DFT results

We ran GGA-PBE on ZnHgF4 (I41/amd) and found that its volume is 13.0 Å³ per atom.

In the lab, unstrained SiO2 (phase not stated) shows a band gap of 9.0 eV (300 K). We ran PBE0 on SiO2 (P42/mnm) (on the lattice of GeO2) and found that its theoretical band gap is 5.08 eV.

We ran GGA-PBEsol on SnPbAl12 (P4/mmm) (at 6 GPa) (remark: doubtful) and found that its density of states within about 0.4 eV of the Fermi level is 0.561 states/eV per atom.

We ran PW91 on PtVSe2Te2 (P2/m) and found that its net moment is 0.25 μB per atom.

When unstrained Se (P3121) is measured, the band gap is 1.79 eV. When Se (P3121) (-2.25% biaxial strain in the (0001) plane, other dimensions held) is calculated with HSE06 hybrid DFT, the theoretical band gap is 0.97 eV.

Experiment gives WSe2 (monolayer, P63/mmc) a hole mass of 0.45 m_e (monolayer, temperature dependence of Shubnikov-de Haas oscillation amplitude). We ran vdW-DF-C09 on 2H-WSe2 and found that its hole mass (harmonic mean over directions) is 0.843 m_e.

We ran GGA-PBE on AlIn6As4Sb3 (R3m) (+2% biaxial strain in the (0001) plane) and found that its strain normal to the (0001) plane is -1.111 %.

We ran r2SCAN+D3(BJ) on SnGe2SiO8 (C2/m) and found that its hole mass (harmonic mean over directions) is 1.373 m_e.

We ran MACE-MPA-0 (machine-learned potential) on Fe3Ga3N4Cl4 (Imm2) (+0.8% biaxial strain in the (001) plane) and found that its volume is 15.3 Å³ per atom.

When Nb2ZrHfN4 (P2/m) (on the lattice of HfTiNb2N4) is calculated with r2SCAN+rVV10, the density of states within about 0.2 eV of the Fermi level is 0.315 states/eV per atom.

We ran MACE-MPA-0+D3(BJ) (machine-learned potential) on ZnHg2MgS4 (P3m1) and found that its energy of formation is -0.67 eV per atom.

Experimentally, BN (hexagonal, P63/mmc) has a formation enthalpy of -254.4 kJ/mol (298 K). When BN (P-6m2) is calculated with DFT-LDA, the energy of formation is -1.57 eV per atom.

We ran GGA-PBE on a sheet of MoWS4 (+4% biaxial strain in its plane) and found that its mean distance to the nearest neighbour is 2.442 Å, its height between the outermost atoms is 3.053 Å, its shortest distance from W to its first shell of neighbours is 2.436 Å and its longest distance from W to its first shell of neighbours is 2.447 Å.

When Mn3Mg2LiO8 (R3m) is calculated with PBE+U, the largest spin moment on one atom is 3.510 μB.

We ran DFT-LDA on YLaO3 (P3m1) and found that its volume is 14.3 Å³ per atom.

When AlIr (R-3m) is calculated with GGA-PBEsol, the density of states within about 0.4 eV of the Fermi level is 0.502 states/eV per atom.

When TiWSi4 (Amm2) (+0.8% biaxial strain in the (001) plane) is calculated with GGA-PBE, the volume is 14.3 Å³ per atom.

We ran DFT-LDA on CrSb2F12 (P-1) and found that its net moment is 0.27 μB per atom.

When VFeSr2O6 (P4/mmm) (at 16 GPa) is calculated with r2SCAN meta-GGA, the theoretical band gap is 0.00 eV.

When Ge3Si2 (R-3m) (+1.2% biaxial strain in the (0001) plane) is calculated with Tersoff (force field), the volume is 21.9 Å³ per atom.

When Pd3PbS4 (Pmmm) is calculated with DFT-LDA, the density is 6.670 g/cm³, the mean distance to the nearest neighbour is 2.348 Å, the lattice constant a is 3.438 Å, the lattice constant b is 3.623 Å, the lattice constant c is 13.09 Å and the mean distance from the Pd site to its 4 nearest neighbours is 2.297 Å.

We ran revPBE on rock-salt TiN (Fm-3m) and found that its density of states within about 0.2 eV of the Fermi level is 0.436 states/eV per atom and its mean Fermi velocity is 6.898 10⁵ m/s.

Experiment gives Ti (P63/mmc) a = 2.95, c = 4.7 Å (hcp (A3)) and a density of 4.507 g/cm³ (α, hcp). We ran GGA-PBEsol on hcp Ti and found that its lattice constant a is 2.904 Å, its lattice constant c is 4.593 Å, its density is 4.740 g/cm³ and its mean distance to the nearest neighbour is 2.843 Å.

We ran DFT-LDA on BiTl2Rb (Fm-3m) (+0.8% biaxial strain in the (001) plane) and found that its density of states within about 0.2 eV of the Fermi level is 0.219 states/eV per atom, its mean Fermi velocity is 7.034 10⁵ m/s, its energy relative to the unstrained cell is 0.279 meV/atom and its mean in-plane stress, positive in tension is 0.194 GPa.

When Al8CuNi6Pt (Pmmm) (-0.5% uniaxial strain along [001]) is calculated with DFT-LDA, the longest distance from Ni to its first shell of neighbours is 2.473 Å and the mean transverse strain is 0.216 %.

When AlGaSc2N4 (Imm2) (+1% uniaxial strain along [010]) is calculated with GGA-PBEsol, the theoretical band gap is 0.65 eV.

When Sn2Rb2H5Br (P4/mmm) (at 1 GPa) is calculated with GGA-PBE (remark: doubtful), the density of states within about 0.2 eV of the Fermi level is 0.061 states/eV per atom.

When LiCuCl2 (R-3m) (at 9 GPa) is calculated with r2SCAN meta-GGA (remark: doubtful), the mean electron mass is 0.43 electron masses.

When Ti3HfN4 (P4/mmm) (+0.5% biaxial strain in the (001) plane) is calculated with GGA-PBE, the lattice constant a is 3.091 Å, the lattice constant c is 8.640 Å, the density is 7.609 g/cm³, the mean distance to the nearest neighbour is 2.106 Å, the shortest distance from Hf to its first shell of neighbours is 2.185 Å and the longest distance from Hf to its first shell of neighbours is 2.204 Å.

We ran GGA-PBEsol on PbMg (Pmma) (+3% biaxial strain in the (001) plane, other dimensions held) and found that its mean Fermi velocity is 10.87 10⁵ m/s and its mean in-plane stress, positive in tension is 2.510 GPa.

In the lab, ScYO3 (amorphous) shows a band gap of 6.0 eV (film). When ScYO3 (P3m1) is calculated with GW (G0W0 from PBE), the theoretical band gap is 5.65 eV.

When ZnHgSe2 (R3m) (+2.4% biaxial strain in the (11-20) plane, other dimensions held) is calculated with DFT-LDA, the energy relative to the unstrained cell is 11.75 meV/atom and the mean in-plane stress, positive in tension is 3.121 GPa.